Simulation summary

Task: estimate the PET-OMAD-S (machine-learned potential) result for scheelite strontium tungsten oxide in I41/a.
Answer: C44 30.10 GPa, Poisson's ratio (Hill) 0.310, longitudinal acoustic velocity (polycrystalline average) 4.138 km/s, polycrystalline transverse sound velocity 2.172 km/s and θ_D from the mean sound velocity 297.1 K

Q: What does r2SCAN give for NbTa in Pm-3m?
A: The C44 is 44.67 GPa, the intraband plasma frequency ω_p (isotropic average) is 9.018 eV, the direction-averaged ρλ is 4.136 10⁻¹⁶ Ω m², the Poisson's ratio (Hill) is 0.381, the longitudinal acoustic velocity (polycrystalline average) is 4.495 km/s and the polycrystalline transverse sound velocity is 1.974 km/s.

Q: What does GFN1-xTB (tight binding) give for Al3PAs2 in P3m1?
A: The C44 is 26.39 GPa, the Poisson's ratio (Hill) is 0.303, the theoretical Vickers hardness (H_v, empirical model) is 4.688 GPa, the longitudinal acoustic velocity (polycrystalline average) is 5.708 km/s, the polycrystalline transverse sound velocity is 3.037 km/s and the θ_D from the mean sound velocity is 363.2 K.

Q: What does LDA give for TiTc in Pm-3m?
A: The C44 is 67.41 GPa, the Poisson's ratio (Hill) is 0.335, the longitudinal acoustic velocity (polycrystalline average) is 6.395 km/s, the polycrystalline transverse sound velocity is 3.184 km/s and the θ_D from the mean sound velocity is 440.6 K.

Measurements on BaFCl (P4/nmm) find a C44 of 20.4 GPa (sound velocities).
Task: estimate the PET-OMAD-S (machine-learned potential) result for matlockite-type BaFCl.
Answer: C44 19.11 GPa, Poisson's ratio (Hill) 0.314, longitudinal acoustic velocity (polycrystalline average) 3.867 km/s, polycrystalline transverse sound velocity 2.015 km/s and θ_D from the mean sound velocity 237.1 K

Q: What does LDA give for Ga2AlP2Sb in P3m1?
A: The C44 is 36.86 GPa, the Poisson's ratio (Hill) is 0.267, the theoretical Vickers hardness (H_v, empirical model) is 6.248 GPa, the longitudinal acoustic velocity (polycrystalline average) is 5.462 km/s, the polycrystalline transverse sound velocity is 3.082 km/s and the θ_D from the mean sound velocity is 362.9 K.

Task: estimate the PET-OMat-S (machine-learned potential) result for HfTa2C3 in P-3m1.
Answer: C44 218.7 GPa, Poisson's ratio (Hill) 0.225, longitudinal acoustic velocity (polycrystalline average) 6.235 km/s, polycrystalline transverse sound velocity 3.714 km/s and θ_D from the mean sound velocity 540.5 K

Task: estimate the PET-OMat-S (machine-learned potential) result for Ru2RhAg in P3m1.
Answer: C44 60.60 GPa, Poisson's ratio (Hill) 0.296, longitudinal acoustic velocity (polycrystalline average) 5.253 km/s, polycrystalline transverse sound velocity 2.825 km/s and θ_D from the mean sound velocity 382.6 K

Task: estimate the r2SCAN result for rocksalt lutetium monosulfide in Fm-3m.
Answer: C44 25.37 GPa, intraband plasma frequency ω_p (isotropic average) 7.370 eV, direction-averaged ρλ 9.400 10⁻¹⁶ Ω m², Poisson's ratio (Hill) 0.299, longitudinal acoustic velocity (polycrystalline average) 4.492 km/s and polycrystalline transverse sound velocity 2.403 km/s

Task: estimate the r2SCAN result for ordered Ta0.5Nb0.5Mo in Fm-3m.
Answer: C44 58.32 GPa, intraband plasma frequency ω_p (isotropic average) 8.103 eV, direction-averaged ρλ 6.761 10⁻¹⁶ Ω m², Poisson's ratio (Hill) 0.348, longitudinal acoustic velocity (polycrystalline average) 5.408 km/s and polycrystalline transverse sound velocity 2.610 km/s

Task: estimate the MACE-MPA-0 (machine-learned potential) result for InI in P63/mmc (on the lattice of LaI).
Answer: C44 18.91 GPa, Poisson's ratio (Hill) 0.318, longitudinal acoustic velocity (polycrystalline average) 2.584 km/s, polycrystalline transverse sound velocity 1.335 km/s and θ_D from the mean sound velocity 138.2 K

Task: estimate the PET-OMat-S (machine-learned potential) result for RhPtNiAl3 in P4mm.
Answer: C44 97.28 GPa, Poisson's ratio (Hill) 0.355, longitudinal acoustic velocity (polycrystalline average) 5.271 km/s, polycrystalline transverse sound velocity 2.501 km/s and θ_D from the mean sound velocity 352.3 K

Q: What does PBEsol give for rocksalt strontium monoselenide?
A: The C44 is 21.35 GPa, the Poisson's ratio (Hill) is 0.235, the longitudinal acoustic velocity (polycrystalline average) is 4.268 km/s, the polycrystalline transverse sound velocity is 2.511 km/s and the θ_D from the mean sound velocity is 267.1 K.

Experimentally, ZnSiAs2 (I-42d) has a Debye temperature of 347 K (calorimetric, specific heat).
Q: What does PET-OMAD-S (machine-learned potential) give for chalcopyrite zinc silicon diarsenide in I-42d?
A: The C44 is 57.77 GPa, the Poisson's ratio (Hill) is 0.245, the longitudinal acoustic velocity (polycrystalline average) is 5.235 km/s, the polycrystalline transverse sound velocity is 3.042 km/s and the θ_D from the mean sound velocity is 362.0 K.

Task: estimate the PBEsol result for ordered Si0.5Ge0.25Sn0.25 in P-4m2 ((001) biaxial strain, ε = -1.5%).
Answer: C44 55.90 GPa, E_strain 4.266 meV atom⁻¹, ⟨σ_∥⟩ (tension positive) -1.971 GPa, Poisson's ratio (Hill) 0.246, longitudinal acoustic velocity (polycrystalline average) 5.615 km/s and polycrystalline transverse sound velocity 3.257 km/s

Task: estimate the r2SCAN result for TaWTiRu in F-43m (using the TaWMoRu cell parameters).
Answer: C44 63.43 GPa, intraband plasma frequency ω_p (isotropic average) 5.260 eV, direction-averaged ρλ 11.83 10⁻¹⁶ Ω m², Poisson's ratio (Hill) 0.355, longitudinal acoustic velocity (polycrystalline average) 4.974 km/s and polycrystalline transverse sound velocity 2.357 km/s